{"formula": "SnSi3CGe3", "sg": "#156", "xc": "PBEsol", "remark": "without LO-TO splitting", "ω_max(Γ) [1/cm]": 698}
{"formula": "Fr2NaInF6", "sg": "Fm-3m", "xc": "HSE06+BSE", "lowest direct exciton binding energy [eV]": 1.654, "lowest optically allowed excitonic transition energy [eV]": 5.901, "refractive index n at 589 nm with electron-hole interaction": 1.621}
{"formula": "diruthenium trisilicide", "sg": "#139", "xc": "PBEsol", "electronic density of states near the Fermi level (within about 0.2 eV) [states/eV per atom]": 0.776, "spin polarization near the Fermi level [%]": -12.42, "largest local magnetic moment (spin contribution) [Bohr magnetons]": 0.264, "isotropically averaged Drude plasma energy [eV]": 4.485, "in-plane Drude plasma frequency [eV]": 4.446, "c-axis Drude plasma frequency [eV]": 4.562}
{"formula": "In2SbAsS6", "sg": "Pmn21", "xc": "r2SCAN", "min. optical phonon freq. at Γ (imag. as negative) [1/cm]": 16.14, "mean electronic dielectric constant ε_∞": 7.397, "static refractive index n(0) averaged over directions": 2.720}
{"formula": "SnPbSi", "sg": "#44", "xc": "r2SCAN", "V/N [A^3/atom]": 31.4}
{"formula": "TiCoAl", "sg": "#107", "xc": "MACE-MPA-0 (machine-learned potential)", "remark": "without LO-TO splitting", "ω_max(Γ) [1/cm]": 295}
{"formula": "CuAg2C3N3S3", "sg": "#8", "case": "(001) in-plane biaxial strain of +1.2%", "xc": "BEEF-vdW", "V/N [A^3/atom]": 22.4}
{"formula": "HfTiWPd", "sg": "#99", "case": "cell parameters taken from HfTiNbPd", "xc": "HSE06", "theoretical bandgap [eV]": 0.00}
{"formula": "NbPt2", "sg": "#139", "xc": "r²SCAN-L", "V/N [A^3/atom]": 16.5, "experiment": "NbPt2 (Immm): volume = 15.60 Å³/atom (diffraction)"}
{"formula": "copper tantalum nitride", "sg": "#166", "xc": "rSCAN", "V/N [A^3/atom]": 10.7, "experiment": "volume = 12.38 Å³/atom (293 K, diffraction)"}
{"formula": "Ru2PtGa4", "sg": "#139", "xc": "AM05", "V/N [A^3/atom]": 15.0}
{"formula": "Ta6O", "sg": "C2/m", "case": "+2.4% biaxial strain in the (001) plane", "xc": "r2SCAN", "electronic density of states near the Fermi level (within about 0.2 eV) [states/eV per atom]": 0.481, "strain energy per atom [meV per atom]": 18.18, "mean in-plane stress (negative in compression) [GPa]": 7.319}